Computed values

formula  space group  system  theory  calculated E_gap [eV]  observed
Al3Ga2Ta  P-4m2  -  HSE06  0.0  -
rock-salt SSc  Fm-3m  ε = -2.25% along [001], all other strain components zero  HSE06  0.0  unstrained SSc (Fm-3m): band gap = 0 eV (metallic, no gap)
AuPSr2  Fm-3m  -  PBEsol0  1.4  -
Sc3InY2N6  P3m1  -  GW (G0W0 from HSE06)  1.4  -
BeCd4S6Zn  Cm  -  HSE06  2.8  -
BiClI5In2K  P1  -  HISS  3.0  -
AgAl3Co2  P4/mmm  -  HSE06  0.0  -
P2Se  P21/m  -  HSE06+D3(BJ)  0.5  -
InGaAlVAs4  Pm  +0.8% uniaxial strain along [100]  PBEsol  0.0  -
AsBr6KLi2  R-3  -  AM05  3.1  -
AlBrFI  R3m  cell parameters taken from ScFBrI  BEEF-vdW  1.2  -
Al2GaN3  P3m1  4.5 GPa  r2SCAN0  5.4  Al2GaN3 (alloy, P63mc): band gap = 4.87 eV (film, optical transmittance and reflectance)
Zr6C5  C2/m  -  HSEsol  0.0  -
In8PbSn  C2/m  under biaxial strain of -2.4% in the (010) plane, other dimensions fixed  HSE12s  0.0  -
HfS2  R-3m  at 0.5 GPa  evGW0@PBEsol  1.9  HfS2 (P-3m1) at ambient pressure: band gap = 1.7 eV
F4LuS4Sc3  I4mm  (110) biaxial strain, ε = +2.25%  OFR2  0.8  -
cubic FeGaMn2  -  under biaxial strain of -3% in the (001) plane, other dimensions fixed  HSE06  0.0  -
B2CdO4  Cccm  -1.6% [100] uniaxial strain  HSE06  4.9  -
ClCsK2O  P4/mbm  -  LDA  0.5  -
Br2I4NaRb2Rh  C2/m  1 GPa  HISS  2.4  -
Mg2S3TeZn2  P3m1  2 GPa  HSE06  1.1  -
AgAlTeSe  I212121  -  DSH  2.4  -
CePd2Sb2Zr  C2/m  +1.5% [11-20] uniaxial strain  PBEsol  0.0  -
GeO8Zr3  Pmmm  -  HSE06  3.1  -
Nb2Ti  Fd-3m  -  HSE06  0.0  -
CdRu2Y3  P4/mmm  cell parameters taken from Y3Ru2In  HSE06  0.0  -
BiF5N2  Immm  -  HSE06+D3(BJ)  4.7  -
Ag2AsNi3  R-3m  -  HSE06  0.0  -
O6Sn2Ti  P-31m  cell parameters taken from ZrSn2O6  HSE06  3.6  -
CdHgMgTe4Zn  Cm  -  r2SCAN  1.0  -
Ti4AuCu  P4/mmm  -  HSE06  0.0  -
AlSnSbTe4  R3m  on the lattice of ScSnSbTe4  HSE06  0.1  -